DFT results

| Compound | Space group | observed | Method | Remark | Calculated energy band gap [eV] |
|---|---|---|---|---|---|
| Cu7Mn11O24 (copper manganese oxide) | P1 | - | r2SCAN+U+rVV10 | - | 0.00 |
| Ba2Bi2O2Te3 | C2/m | - | HSE06 with spin-orbit coupling | - | 1.01 |
| Er3Co2Ge4 (erbium cobalt germanide) | C2/m | - | r2SCAN | 4f levels left out | 0.00 |
| AlSiS | R-3m | - | HSE06 | - | 1.55 |
| Na4SnO3 | Cc | - | HSE06 | - | 2.62 |
| AgVAs2S6 | P1 | - | HSE06 | - | 1.82 |
| PN5S3F2 | R3m | - | HSE06 | - | 3.63 |
| RbZnSn3 intermetallic | Cmcm | - | r2SCAN | - | 0.00 |
| NbVGaC (niobium vanadium gallium carbide) | P-3m1 | - | r2SCAN | - | 0.00 |
| K3CoCl5 | Pnma | - | r2SCAN+U+rVV10 | - | 3.60 |
| Sr2(NO3)(OH)3 | P-62m | - | HSE06 | - | 4.68 |
| MnNi9Ga2 intermetallic | P4/mmm | - | r2SCAN | - | 0.00 |
| CdAlAsSe | R3m | - | HSE06 | - | 1.95 |
| anatase TiO2 | I41/amd | band gap = 3.2 eV (anatase, bulk value) | an optimally tuned hybrid | - | 3.78 |
| Sc2Se2S | Fddd | - | HSE06 | - | 1.47 |
| ordered ZnSnAs1.5P0.5 | C2 | - | HSE06 | - | 0.97 |
| BaAl4S7 (barium aluminum sulfide) | Pmn2_1 | - | HSE06 | - | 4.15 |
| CeN | Fm-3m | band gap = 0 eV (a metal, no gap) | LDA | - | 0.00 |
| KLiS (potassium lithium sulfide) | P4/nmm | - | HSE06 | - | 4.26 |
| Na2GeO3 | Cmc2_1 | - | r2SCAN | - | 3.75 |
| MgZn2Te3 (magnesium zinc telluride) | Cc | - | r2SCAN+rVV10 | - | 2.17 |
| lautite (CuAsS) | - | - | r2SCAN+rVV10 | - | 0.00 |
| P4O7Se | P-1 | - | DD-RSH-CAM with spin-orbit coupling | - | 6.25 |
| LaNiCd | P-62m | - | PBEsol | - | 0.00 |
| As2S5 | Fdd2 | As2S5 (amorphous): optical gap = 2.2 eV (optical absorption edge) | HSE06 | - | 3.06 |
| Mg3(BO3)(OH)2F | Pm | - | r2SCAN | - | 4.58 |
| Bi2FeO6 | C2 | - | r2SCAN | - | 0.53 |
| TiVS3 (titanium vanadium sulfide) | P2_1/m | - | r2SCAN | - | 0.00 |
| Bi2Au4O5 (bismuth gold oxide) | Pnna | - | HSE06 | - | 1.84 |
| LiAlSe2 (lithium aluminum selenide) | Pna2_1 | band gap = 3.6 eV (powder, optical band gap) | r2SCAN | - | 3.81 |
| Ti3ON3 | Cmcm | - | r2SCAN | - | 0.00 |
| ZnMo2O4 (zinc molybdenum oxide) | Fd-3m | - | r2SCAN+U | - | 2.44 |